Computed values

compound; symmetry; functional; shear modulus [GPa]; Young's modulus [GPa]; measured
orthorhombic Ge1 Y2; Pnma, no. 62; DFT-r2SCAN; 39; 99; -
rhombohedral B3 Mo1; R3̄m, no. 166; DFT-r2SCAN; 234; 550; -
trigonal In1 Sb2 Te1; P3̄m1, no. 164; r2SCAN+rVV10; 16; 39; -
YAgCr2O8; I-4; DFT-r2SCAN; 40; 107; -
NaCeMo2O8; I-4; r2SCAN+U; 33; 86; -
triclinic N8 Zr7; P1̄, no. 2; DFT-r2SCAN; 154; 378; -
orthorhombic Ga2 O4 Zn1; Imma, no. 74; r2SCAN+U; 88; 231; Ga2 O4 Zn1 (Fd-3m): Young's modulus = 227 GPa (polycrystal)
Hf3Cu4Ga4; Immm; DFT-r2SCAN; 75; 191; -
hexagonal Co3 In1 Sn2; P6/mmm, no. 191; r2SCAN+rVV10; 68; 172; -
monoclinic La2 Mn1 O6 Zr1; P2₁/c, no. 14; r2SCAN+U; 63; 165; -
MgFe(CO3)2; R-3; r2SCAN+U; 54; 142; -
tetragonal Co4 La8 Sr1; I4/m, no. 87; DFT-r2SCAN; 8; 21; -
tetragonal Pb1 Se2; I4/mcm, no. 140; r2SCAN+rVV10; 22; 59; -
rhombohedral Si1 Te1; R3m, no. 160; r2SCAN+rVV10; 39; 91; -
tetragonal Si1 Ti1 Y1; P4/nmm, no. 129; DFT-r2SCAN; 61; 150; -
SnP3; R-3m; r2SCAN+rVV10; 31; 77; -